RuZrCu2O6 (#73) / DFT-r2SCAN / highest magnetic moment on any atom: 1.02 μB / magnetic polarization J: 0.00 T / energy of the lowest non-ferromagnetic order relative to the ferromagnetic state: -66 meV per magnetic atom
PdNi2Fe2As4 (#8) / r2SCAN+rVV10 (remark: the magnetic order is undecided) / highest magnetic moment on any atom: 2.83 μB / magnetic polarization J: 0.45 T / magnitude of the spin polarization at the Fermi level: 10 % / energy of the lowest non-ferromagnetic order relative to the ferromagnetic state: 0.0 meV per magnetic atom
VCoY2N4 (#2) / DFT-r2SCAN / highest magnetic moment on any atom: 1.94 μB / magnetic polarization J: 0.00 T / energy of the lowest non-ferromagnetic order relative to the ferromagnetic state: -10 meV per magnetic atom
VMnSi (P-62m) / DFT-r2SCAN / highest magnetic moment on any atom: 2.54 μB / magnetic polarization J: 0.00 T / magnitude of the spin polarization at the Fermi level: 0.00 %
γ-Ni2SiO4 / r2SCAN+U / highest magnetic moment on any atom: 1.70 μB / magnetic polarization J: 0.00 T / energy of the lowest non-ferromagnetic order relative to the ferromagnetic state: -2 meV per magnetic atom; vs experimental value: Ni2SiO4 (Pnma): ordered moment 2.03 μB (for Ni, 2 K, neutron powder diffraction)
CrB-type CoY / DFT-r2SCAN / highest magnetic moment on any atom: 1.48 μB / magnetic polarization J: 0.00 T / magnitude of the spin polarization at the Fermi level: 0.00 % / energy of the lowest non-ferromagnetic order relative to the ferromagnetic state: -65 meV per magnetic atom; vs experimental value: CoY (amorphous): saturation moment per atom 0.3 μB (film, 4.2 K)
AuMgCuO2 (#38) / DFT-r2SCAN / highest magnetic moment on any atom: 0.60 μB / magnetic polarization J: 0.02 T / magnitude of the spin polarization at the Fermi level: 3 %
SrGdMnGeO6 (P21) / r2SCAN+U / highest magnetic moment on any atom: 6.87 μB / magnetic polarization J: 0.31 T / energy of the lowest non-ferromagnetic order relative to the ferromagnetic state: -3 meV per magnetic atom
Ca3Cu4O7 (Cmmm) / r2SCAN+U / highest magnetic moment on any atom: 0.59 μB / magnetic polarization J: 0.00 T
TiNi3O5 (#14) / r2SCAN+U / highest magnetic moment on any atom: 1.68 μB / magnetic polarization J: 0.00 T / energy of the lowest non-ferromagnetic order relative to the ferromagnetic state: -41 meV per magnetic atom
FeZn2CuO4 (#164) / DFT-r2SCAN / highest magnetic moment on any atom: 3.94 μB / magnetic polarization J: 0.00 T / energy of the lowest non-ferromagnetic order relative to the ferromagnetic state: -39 meV per magnetic atom
Ni3O4 (#65) / r2SCAN+U / highest magnetic moment on any atom: 1.66 μB / magnetic polarization J: 0.00 T / energy of the lowest non-ferromagnetic order relative to the ferromagnetic state: -105 meV per magnetic atom
Ti5Co2AlC5 (P4/mmm) / DFT-PBEsol / highest magnetic moment on any atom: 0.48 μB / magnetic polarization J: 0.00 T / magnitude of the spin polarization at the Fermi level: 0.00 % / energy of the lowest non-ferromagnetic order relative to the ferromagnetic state: -6 meV per magnetic atom
FePd2 (Pnma) / DFT-r2SCAN / highest magnetic moment on any atom: 3.49 μB / magnetic polarization J: 1.11 T / magnitude of the spin polarization at the Fermi level: 70 % / energy of the lowest non-ferromagnetic order relative to the ferromagnetic state: 67 meV per magnetic atom
LaTiO3 (R-3c) / r2SCAN+U / highest magnetic moment on any atom: 0.64 μB / energy of the lowest non-ferromagnetic order relative to the ferromagnetic state: -8 meV per magnetic atom; vs experimental value: LaTiO3 (orthorhombic perovskite, GdFeO3-type, Pnma): ordered moment 0.57 μB (for Ti, neutron powder diffraction)
Cu2SeO6 (#2) / r2SCAN+rVV10 / highest magnetic moment on any atom: 0.65 μB / magnetic polarization J: 0.00 T
RuIn2BaO6 (#2) / DFT-r2SCAN / highest magnetic moment on any atom: 1.15 μB / magnetic polarization J: 0.00 T / energy of the lowest non-ferromagnetic order relative to the ferromagnetic state: -32 meV per magnetic atom
VTiZrO6 (#14) / r2SCAN+U (remark: the magnetic order is undecided) / highest magnetic moment on any atom: 0.78 μB / magnetic polarization J: 0.11 T / energy of the lowest non-ferromagnetic order relative to the ferromagnetic state: 0.0 meV per magnetic atom
Fe3AgS5 (#4) / DFT-r2SCAN / highest magnetic moment on any atom: 3.39 μB / magnetic polarization J: 0.00 T / energy of the lowest non-ferromagnetic order relative to the ferromagnetic state: -525 meV per magnetic atom
Ca2Ti (P2/c) / optB86b-vdW (remark: the magnetic order is undecided) / highest magnetic moment on any atom: 1.46 μB / magnetic polarization J: 0.00 T / magnitude of the spin polarization at the Fermi level: 0.00 % / energy of the lowest non-ferromagnetic order relative to the ferromagnetic state: -2 meV per magnetic atom
Ru2Au3O6 (#12) / DFT-r2SCAN / highest magnetic moment on any atom: 1.14 μB / magnetic polarization J: 0.00 T / magnitude of the spin polarization at the Fermi level: 0.00 % / energy of the lowest non-ferromagnetic order relative to the ferromagnetic state: -37.2 meV per magnetic atom
NiZnNa4O3 (#123) / DFT-r2SCAN (remark: the magnetic order is undecided) / highest magnetic moment on any atom: 1.30 μB / magnetic polarization J: 0.00 T / magnitude of the spin polarization at the Fermi level: 0.00 % / energy of the lowest non-ferromagnetic order relative to the ferromagnetic state: -0.9 meV per magnetic atom
La2CoTiS5 (Cmc21) / r2SCAN+rVV10 / highest magnetic moment on any atom: 1.76 μB / magnetic polarization J: 0.00 T
Cu5Nd4O11 (#12) / r2SCAN+U (remark: 4f moments left out) / highest magnetic moment on any atom: 0.61 μB / magnetic polarization J: 0.00 T / energy of the lowest non-ferromagnetic order relative to the ferromagnetic state: -34 meV per magnetic atom